First-principles data

Calculations on GdVO4 (I41/amd) with r2SCAN, at 300 K with vibrations yield an atomic volume of 13.8 Å^3/atom. Experiment gives GdVO4 (I41/amd) a volume of 13.63 Å³/atom (diffraction). Calculations on half-Heusler GdPdBi with HSE06 hybrid DFT yield an atomic volume of 25.3 Å^3/atom.